- ZrNbCN in P4/mmm, no. 123, (001) biaxial strain, ε<sub>∥</sub> = +3.6%, ε<sub>⊥</sub> = 0: r²SCAN DOS near E<sub>F</sub> (about ±0.2 eV) 0.371 states/eV per atom, mean magnitude of the group velocity on the Fermi surface 7.822 10⁵ m/s
- ordered In<sub>0.8</sub>Ga<sub>0.2</sub>Sb in R3m, no. 160, pressure: 6 GPa: GGA-PBE (remark: doubtful) DOS near E<sub>F</sub> (about ±0.2 eV) 0.022 states/eV per atom
- 1T-TiSe<sub>2</sub> in P-3m1, no. 164: PBE+D3(BJ) DOS near E<sub>F</sub> (about ±0.2 eV) 0.314 states/eV per atom
- NbWGe<sub>2</sub>Si<sub>2</sub> in Cm, no. 8, under biaxial strain of -2% in the (001) plane: r²SCAN DOS near E<sub>F</sub> (about ±0.2 eV) 0.265 states/eV per atom
- TiNbN<sub>2</sub> in P4/mmm, no. 123, cell parameters taken from ZrNbN<sub>2</sub>: GGA-PBE DOS near E<sub>F</sub> (about ±0.2 eV) 0.549 states/eV per atom
- TiCuAl<sub>2</sub> in Pmn2<sub>1</sub>, no. 31: GGA-PBEsol DOS near E<sub>F</sub> (about ±0.2 eV) 0.538 states/eV per atom
- In2V2O3S3 in C2: vdW-DF-C09 DOS near E<sub>F</sub> (about ±0.2 eV) 0.419 states/eV per atom, spin polarization near E<sub>F</sub> 82.31 %, highest spin moment of any atom 1.776 μ_B
- ordered Ta<sub>0.6</sub>Nb<sub>0.4</sub>C in R-3m, no. 166, under biaxial strain of -0.5% in the (0001) plane: GGA-PBEsol DOS near E<sub>F</sub> (about ±0.2 eV) 0.332 states/eV per atom, energy difference ΔE with respect to the unstrained lattice 1.136 meV/atom, ⟨σ<sub>∥</sub>⟩ (tension positive) -3.259 GPa
- Mo<sub>2</sub>Ru<sub>2</sub>CP<sub>3</sub> in P3m1, no. 156, under biaxial strain of +1.5% in the (0001) plane: r²SCAN DOS near E<sub>F</sub> (about ±0.2 eV) 0.579 states/eV per atom, energy difference ΔE with respect to the unstrained lattice 6.471 meV/atom, ⟨σ<sub>∥</sub>⟩ (tension positive) 5.279 GPa
- Ta<sub>2</sub>NbVC<sub>3</sub> in R3m, no. 160, pressure: 5 GPa: GGA-PBE DOS near E<sub>F</sub> (about ±0.2 eV) 0.429 states/eV per atom
- Fe3Co2Pd5 in C2/m: WC DOS near E<sub>F</sub> (about ±0.2 eV) 0.909 states/eV per atom, spin polarization near E<sub>F</sub> -67.62 %, highest spin moment of any atom 3.036 μ_B
- ZnIn in P-6m2, no. 187: PBEsol+SOC DOS near E<sub>F</sub> (about ±0.2 eV) 0.391 states/eV per atom, mean magnitude of the group velocity on the Fermi surface 12.51 10⁵ m/s
- Li<sub>2</sub>PbNP in P4/mmm, no. 123, cell parameters taken from Li<sub>2</sub>PbNAs: WC DOS near E<sub>F</sub> (about ±0.2 eV) 0.589 states/eV per atom
- In<sub>4</sub>AlP<sub>2</sub>Sb<sub>3</sub> in R3m, no. 160: DFT-LDA (remark: doubtful) DOS near E<sub>F</sub> (about ±0.2 eV) 0.051 states/eV per atom
- SrFeNO<sub>2</sub> in P4/mmm, no. 123: r²SCAN DOS near E<sub>F</sub> (about ±0.2 eV) 0.432 states/eV per atom, spin polarization near E<sub>F</sub> 47.05 %, highest spin moment of any atom 2.855 μ_B
- rock-salt YS in Fm-3m: GGA-PBEsol DOS near E<sub>F</sub> (about ±0.2 eV) 0.442 states/eV per atom, mean magnitude of the group velocity on the Fermi surface 8.965 10⁵ m/s, Drude plasma energy ħω_p averaged over directions 6.965 eV, directionally averaged resistivity–mean free path product 9.731 10⁻¹⁶ Ω m²
- CuAsTe<sub>2</sub> in R3m, no. 160, pressure: 4 GPa: DFT-LDA DOS near E<sub>F</sub> (about ±0.2 eV) 0.548 states/eV per atom, mean magnitude of the group velocity on the Fermi surface 6.930 10⁵ m/s
- TaS<sub>2</sub>, freestanding sheet: WC DOS near E<sub>F</sub> (about ±0.2 eV) 0.518 states/eV per atom
- NiTe in R-3m: rev-vdW-DF2 DOS near E<sub>F</sub> (about ±0.2 eV) 0.577 states/eV per atom, mean magnitude of the group velocity on the Fermi surface 5.932 10⁵ m/s
- YCd in Pm-3m: WC (remark: doubtful: the average over energy may be far from the value at the Fermi level itself, and can even change the other way) DOS near E<sub>F</sub> (about ±0.2 eV) 1.142 states/eV per atom
- SiSeBr<sub>2</sub> in C2/m, no. 12: GGA-PBE DOS near E<sub>F</sub> (about ±0.2 eV) 0.252 states/eV per atom
- EuSnSb2 in P3m1: GGA-PBEsol (remark: doubtful) DOS near E<sub>F</sub> (about ±0.2 eV) 1.414 states/eV per atom, spin polarization near E<sub>F</sub> 75.57 %
- hcp Ir in P6<sub>3</sub>/mmc, no. 194, under biaxial strain of +2% in the (0001) plane: r²SCAN DOS near E<sub>F</sub> (about ±0.2 eV) 1.256 states/eV per atom, ⟨σ<sub>∥</sub>⟩ (tension positive) 11.82 GPa
- CaLi<sub>2</sub>Si<sub>2</sub> in I4/mmm, no. 139, pressure: 6 GPa: r²SCAN DOS near E<sub>F</sub> (about ±0.2 eV) 0.252 states/eV per atom
- GeSi<sub>2</sub>C<sub>2</sub> in R3m, no. 160: GFN1-xTB (tight binding) (remark: doubtful: it relaxed to a cell whose proportions differ from the given one's by over 8%) DOS near E<sub>F</sub> (about ±0.2 eV) 0.253 states/eV per atom
- NbAs<sub>2</sub> in I4/mmm, no. 139: GGA-PBE DOS near E<sub>F</sub> (about ±0.2 eV) 0.495 states/eV per atom, mean magnitude of the group velocity on the Fermi surface 7.891 10⁵ m/s
- W<sub>3</sub>Zr<sub>2</sub>Si<sub>4</sub> in C2/m, no. 12: WC DOS near E<sub>F</sub> (about ±0.2 eV) 0.564 states/eV per atom
- shandite Co<sub>3</sub>Sn<sub>2</sub>S<sub>2</sub>, under biaxial strain of -2% in the (11-20) plane: DFT-LDA DOS near E<sub>F</sub> (about ±0.2 eV) 0.626 states/eV per atom, spin polarization near E<sub>F</sub> 9.03 %, highest spin moment of any atom 0.215 μ_B, energy difference ΔE with respect to the unstrained lattice 9.159 meV/atom, ⟨σ<sub>∥</sub>⟩ (tension positive) -5.092 GPa [experiment: unstrained Co3Sn2S2 (rhombohedral shandite, R-3m): ordered moment = 0.3 μB (for Co, earlier transport measurements as cited)]
- ordered Cu<sub>2</sub>Sb<sub>0.5</sub>As<sub>0.5</sub> in P4mm, no. 99, (001) biaxial strain, ε<sub>∥</sub> = +2.25%, ε<sub>⊥</sub> = 0: GGA-PBE DOS near E<sub>F</sub> (about ±0.2 eV) 0.356 states/eV per atom
- YNbSe2Te2 in P-6m2, at 6 GPa: r2SCAN+D3(BJ) DOS near E<sub>F</sub> (about ±0.2 eV) 0.863 states/eV per atom
- TaNb<sub>2</sub>CN<sub>2</sub> in C2, no. 5, under biaxial strain of +1.2% in the (100) plane: DFT-LDA (remark: doubtful: the k-mesh, or the interpolation on it, may be too coarse) DOS near E<sub>F</sub> (about ±0.2 eV) 0.432 states/eV per atom
- Si4CSn3 in Pm, +1.6% uniaxial strain along [100]: GGA-PBEsol DOS near E<sub>F</sub> (about ±0.2 eV) 0.215 states/eV per atom, energy difference ΔE with respect to the unstrained lattice 1.105 meV/atom, uniaxial tensile stress (negative in compression) 1.040 GPa